First-principles data

Within r2SCAN, Sr₃GeO₄(O₂) [Pbcn] is found to have a bulk elastic modulus of 72 GPa.
Within r2SCAN, Ti₃S [Cmcm] is found to have a density of 4.86 g/cm^3, an energy relative to competing phases of -13 meV atom⁻¹, an atomisation energy per atom of 5.17 eV atom⁻¹ and a DOS(EF) of 0.64 per eV per atom.
Within HSE06, Ag₅Au₂In₅(SO₄)₁₂ [P2/m] is found to have a V/N of 15 Å3/atom.
Within r²SCAN0, CaLu₅Sc₅SiO₁₈ [Cm] is found to have a ΔEf of -3.7 eV atom⁻¹.
Fe4RhPt4B [P1] was studied in r2SCAN, where its V/N equals 13 Å3/atom.
ZrTa2C [Cmmm] was studied in r2SCAN, where its ΔEf equals -0.5 eV atom⁻¹.
Ag₁₅Ge₂P₁₅N₃₂ [P1] was studied in r²SCANh, where its calculated energy gap including spin-orbit interaction equals 2.56 eV, its density equals 6.24 g/cm^3 and its energy relative to competing phases equals 142 meV atom⁻¹.
Within r2SCAN, LuCu₄Ag (111) [F4̄3m] is found to have a CH₄ adsorption energy ΔE_ads in the molecular state from r2SCAN of -0.18 eV.
Sc₂Se₂S [R3̄m] was studied in r²SCAN+rVV10, where its density equals 4.06 g/cm^3 and its atomisation energy per atom equals 5.36 eV atom⁻¹.
The point defect Rb_{Sr} in Sr₃Se₂Br₂ [R3̄m] was studied in the study of a defect (r²SCAN+rVV10, against HSE06's band edges, with one trapped carrier's self-interaction removed), where its ΔHf of the defect at EF = E_VBM + Eg/2 in its most favorable growth limit equals 0.67 eV.
The (111) surface of A15 Nb3Ge [Pm-3n] was studied in r²SCAN+rVV10, where its surface energy σ equals 2.3 J/m^2.
Within r2SCAN, Y₂CoSi [P6₃/mmc] is found to have a density of 4.61 g/cm^3, an energy relative to competing phases of 100 meV atom⁻¹, an atomisation energy per atom of 4.88 eV atom⁻¹ and a DOS(EF) of 0.78 per eV per atom.
MgB7 [Imma] was studied in r²SCAN+rVV10, where its magnetization M equals 0.0 μB per atom.
Within r2SCAN, ZnGaPS [Pmn2₁] is found to have a ΔEf of -0.7 eV atom⁻¹.
Ti₂MnCu₂Cd₂ (001) [I4/mmm] (slab: large) was studied in r2SCAN, where its r2SCAN-calculated hydrogen adsorption energy ΔE_H equals 0.28 eV.
LiCd2GaO4 [Pc] was studied in HSE06, where its calculated energy band gap equals 2.7 eV.
Experimentally, LaSb (Fm-3m) has a cohesive energy of 913 kJ/mol (heats of formation). LaSb [P6₃/mmc] was studied in r²SCAN+rVV10, where its density equals 5.04 g/cm^3, its energy relative to competing phases equals 303 meV atom⁻¹ and its atomisation energy per atom equals 4.71 eV atom⁻¹.
Sr₁₁Ta₃O₁₈ (100) [C2/c] was studied in PET-MAD, on structures that it relaxed and DFT didn't (remark: on (100), C next to Sr, H to O), where its Ea(CH₄(g) dissociative adsorption, MLIP//MLIP) equals 0.81 eV, its energy barrier for CH₄(ads) dissociation from a machine learning force field (MLFF), with structures optimised by the same model equals 1.36 eV, its energy of the CH₄ dissociation transition state, optimised and evaluated with a machine-learned interatomic potential equals 0.81 eV and its E_ads(dissociated CH₄, adjacent fragments, MLIP//MLIP) equals 0.77 eV.
Within r²SCAN+rVV10, the (010) surface of CdInO(OH)2F [Cm] is found to have a surface energy σ of 1.4 J/m^2.
YbFe₂Ge₂ [I4/mmm] was studied in r2SCAN, where its magnetization M equals 1.1 μB per atom.
Within r²SCAN+rVV10, Na2CdF4 [Fd-3m] is found to have a magnetization M of 0.0 μB per atom.
Ti₃VC₄ [Cmmm] was studied in r2SCAN, where its V/N equals 10 Å3/atom.
NaPd₂Pt₆Si₆ [Cmm2] was studied in r2SCAN, where its ΔEf equals -0.6 eV atom⁻¹.
Within HSE06, KGaSe₂ [C2/c] is found to have a calculated energy band gap of 2.9 eV.
Na2InGaGe4N8 [P1] was studied in r²SCAN+rVV10, where its shear modulus μ equals 77 GPa and its tensile modulus equals 199 GPa.
Within r²SCAN+rVV10, Na₂CaCu₂Ge₂Se₆ [C2] is found to have a ΔEf of -0.8 eV atom⁻¹.
MgIn₃Te₄ [Pm3̄m] was studied in r²SCAN+rVV10, where its weighted surface energy of the Wulff shape equals 0.40 J/m^2, its equilibrium crystal shape (ECS) flatness equals 1, its particle elongation (Gibbs–Wulff construction) equals 1, its sphericity of the equilibrium crystal shape equals 0.93 and its formation energy of a 5 nm nanoparticle equals -0.426 eV atom⁻¹.
PbBe₂Si₂O₇ [Pmn2₁] was studied in r2SCAN, where its density equals 5.00 g/cm^3, its energy relative to competing phases equals -2 meV atom⁻¹ and its atomisation energy per atom equals 6.05 eV atom⁻¹.
Within r²SCAN, against HSE06's band edges, the point defect Na_{Ca} in BaCa₇Cd₂O₁₀ [R3̄m] is found to have a dopant acceptor level above the VBM of 0.70 eV and a depth of the deepest CTL from the closest band edge of 0.70 eV.
Within r2SCAN, Sc2Os [Fd-3m] is found to have a V/N of 19 Å3/atom.
In experiments on NiNb2O6 (Pbcn), the volume is 11.16 Å³/atom (diffraction). Within r²SCAN+U+rVV10, NiNb₂O₆ [P4₂/mnm] is found to have a V/N of 11 Å3/atom.
W10Re2GeSi [Pmma] was studied in r2SCAN, where its density equals 17.86 g/cm^3, its energy relative to competing phases equals 46 meV atom⁻¹, its atomisation energy per atom equals 7.39 eV atom⁻¹ and its DOS(EF) equals 0.48 per eV per atom.